Simulation summary

## silver hafnium fluoride (Ag$_{2}$HfF$_{8}$) (P$\bar{3}$m1)
r²SCAN results
volume: 15.0 Å³ per atom

## Ag$_{2}$ICl$_{2}$ (Immm)
r²SCAN+rVV10 results
volume: 26.1 Å³ per atom

## InSrRaSbO$_{6}$ (F$\bar{4}$3m)
r²SCAN results
volume: 14.2 Å³ per atom

## sodium lead plutonium fluoride (Na$_{2}$PbPuF$_{8}$) (Pmmm)
r²SCAN results
volume: 14.7 Å³ per atom

## Y-Ga-Bi compound Y$_{4}$GaBi (C2/c)
r²SCAN results
volume: 28.8 Å³ per atom

## CaPdAl2 (Pnma)
r²SCAN results
volume: 19.8 Å³ per atom

## calcium tin germanide (Ca$_{8}$Sn$_{2}$Ge) (C2/m)
r²SCAN results
volume: 32.5 Å³ per atom

## sodium magnesium sulfide (Na$_{2}$MgS$_{2}$) (Ibam)
r²SCAN results
volume: 22.4 Å³ per atom

## BaIrAl (Pnma)
r²SCAN results
volume: 25.9 Å³ per atom

## lead indium bromide (PbIn$_{2}$Br$_{8}$) (C2/c)
r²SCAN+rVV10 results
volume: 34.3 Å³ per atom

## gadolinium iridium bromide (GdIrBr$_{6}$) (C2)
r²SCAN+rVV10 results
volume: 29.6 Å³ per atom

## Sr16Co2Fe6Mo8O45 (P1)
r²SCAN+U results
volume: 13.1 Å³ per atom

## V-Mo compound V$_{5}$Mo$_{4}$ (I4/mmm)
r²SCAN results
volume: 14.2 Å³ per atom

## Sc-Mg-Ir compound Sc$_{2}$MgIr (P4/mmm)
r²SCAN results
volume: 19.9 Å³ per atom

## C6H20BGaO (P-1)
r²SCAN+rVV10 results
volume: 8.4 Å³ per atom
experimental value: volume = 9.39 Å³/atom (190 K, diffraction)

## Ni5Te (P-62m)
r²SCAN results
volume: 11.9 Å³ per atom